Computed values

| Formula | Space group | System | Theory | Remark | Result | observed |
|---|---|---|---|---|---|---|
| Ag₃As₂O₇ | #113 | - | DFT (r2SCAN) | - | maximum local moment m_max 0.38 μB; magnetization 0.00 T; energetic preference for ferromagnetism over the lowest-lying alternative ordering -24 meV per magnetic atom | - |
| BN | P63mc | - | DFT (r2SCAN) | - | electron effective mass m* 0.50 m0 | - |
| RhVO₄ (rhodium orthovanadate) | #63 | (111) surface plane | DFT (r2SCAN) | - | surface energy 1.34 J/m^2 | - |
| YPd₅Tl₂ | #139 | face: (0 0 1) | r2SCAN, with faces that a learned potential relaxed and DFT didn't | - | 5 nm particle formation energy from slabs optimized with a machine learning potential rather than DFT -0.283 eV/atom | - |
| AcCo₂Si₂ | #14 | - | DFT (r2SCAN) | - | G-modulus 54 GPa; elastic modulus 142 GPa | - |
| CuGa₂O₃(OH) | #14 | - | r2SCAN+D4 | - | G-modulus 59 GPa; elastic modulus 155 GPa | - |
| IrSn₃ (100) | #64 | - | DFT (r2SCAN) | - | surface energy 0.68 J/m^2 | - |
| KCuZrS3 | P21/m | - | hybrid DFT (HSE06) | - | theoretical E_g^dir 1.45 eV; theoretical E_g (with SOC) 1.39 eV; mass density 3.54 g/cm³; signed distance to the hull of all other phases (positive above) -60 meV per atom | KCuZrS3 (Cmcm): optical gap 1.4 eV (at an unstated temperature, by diffuse reflectance, on a powder) |
| ZnInGaP₄H₄ | #82 | - | hybrid DFT (HSE06) | - | total magnetic moment per atom 0.00 μB/atom | - |
| ordered Sn₀.₅Ge₀.₅Te | #160 | - | r2SCAN+rVV10 | - | mass density 6.25 g/cm³; signed distance to the hull of all other phases (positive above) 29 meV per atom; energy of cohesion 3.26 eV/atom | - |
| Nb₂Au₂Hg₇Pb₅S₄ | #156 | - | DFT (r2SCAN) | - | heat of formation -0.35 eV/atom | - |
| Hf₃N | #182 | - | DFT (r2SCAN) | - | K_0 163 GPa | - |
| Sc₂SnO (210) | #62 | - | DFT (r2SCAN) | on (210), N next to Sc, H to Sc and Sn | NH₃ dissociation barrier relative to the adsorbed molecule at the r2SCAN level 1.29 eV; r2SCAN activation energy for NH₃ dissociation from the gas phase 0.14 eV; r2SCAN transition-state energy for NH₃ dissociation 0.14 eV | - |
| TiAu | P4/nmm | - | DFT (r2SCAN) | the magnetic order is undecided | maximum local moment m_max 0.82 μB; magnetization 0.00 T; magnitude of the spin polarization at the Fermi level 4 %; energetic preference for ferromagnetism over the lowest-lying alternative ordering -9 meV per magnetic atom | TiAu (Pmma): ordered moment 0.15 μB (for Ti, at 2 K, by neutron diffraction, on a polycrystal) |
| ordered BeTe₀.₅Se₀.₅ (320) | #29 | - | r2SCAN+rVV10 | - | surface energy 0.59 J/m^2 | - |
| LuPt3Be2 | P6/mmm | - | DFT (r2SCAN) | - | heat of formation -1.01 eV/atom | - |
| Zr2Au2N | P-3m1 | - | DFT (r2SCAN) | - | G-modulus 44 GPa; elastic modulus 120 GPa | - |
| Ti₃VO₆ | #148 | double counting: fixed, kelvin: 1000, wavelength: 633 | r2SCAN+DMFT at 1000 K with a fixed double counting and with a U on the anions, paramagnetic, from the conductivity under 0.5 eV | - | plasma energy ħω_p from σ_1(ω) below 0.5 eV in dynamical mean-field theory 2.07 eV | - |
| Mg3In28CrN32 | P3m1 | - | DFT (r2SCAN) | - | K_0 136 GPa | - |
| Ra₂Zr₆N₉ | #2 | - | DFT (r2SCAN) | - | mass density 7.07 g/cm³; signed distance to the hull of all other phases (positive above) 3 meV per atom; energy of cohesion 6.36 eV/atom; total density of states (TDOS) at E_F 0.19 per eV per atom | - |
| GeSb₆Te₄ | #166 | without spin polarization | r2SCAN+rVV10 | - | theoretical bandgap 0.00 eV | - |
| NaYSnO₄ | #62 | - | r2SCAN+rVV10 | - | mass density 5.64 g/cm³; signed distance to the hull of all other phases (positive above) 35 meV per atom; energy of cohesion 5.57 eV/atom | - |
| NiAlF₇ | #4 | - | r2SCAN+rVV10 | - | theoretical bandgap 0.42 eV | - |
| ordered BeZr₀.₅Ti₀.₅Te | #38 | - | r2SCAN+rVV10 | - | heat of formation -0.62 eV/atom | - |
| HgMo₇Si₁₄N₂₈ | #187 | - | hybrid DFT (HSE06) | - | theoretical bandgap 0.00 eV | - |
| Ti2AlN | P63/mmc | - | DFT (r2SCAN) | - | V/N 13.1 A^3/atom | - |
| Mg2TiO4 | Pnma | - | DFT (r2SCAN) | - | V/N 11.2 A^3/atom | - |
| CaO₂ (calcium dioxide) | #139 | - | DFT (r2SCAN) | - | mass density 3.33 g/cm³; signed distance to the hull of all other phases (positive above) 80 meV per atom; energy of cohesion 4.67 eV/atom | density 3.23 g/cm³ |
| Sr2MgCdAs2Te | R3m | - | r2SCAN+rVV10 | - | V/N 28.3 A^3/atom | - |
| Lu2Te3 | R-3m | - | r2SCANh | - | theoretical E_g^dir 2.68 eV; theoretical E_g (with SOC) 1.56 eV; mass density 7.11 g/cm³; signed distance to the hull of all other phases (positive above) 73 meV per atom | Lu2Te3 (Fddd): density 7.8 g/cm³ |
| ZnAl2SiN4 | Pc | - | DFT (r2SCAN) | - | electronic contribution to the dielectric constant from r2SCAN 4.49 | - |
| MgSi2C2 | R-3m | - | DFT (r2SCAN) | - | K_0 168 GPa | - |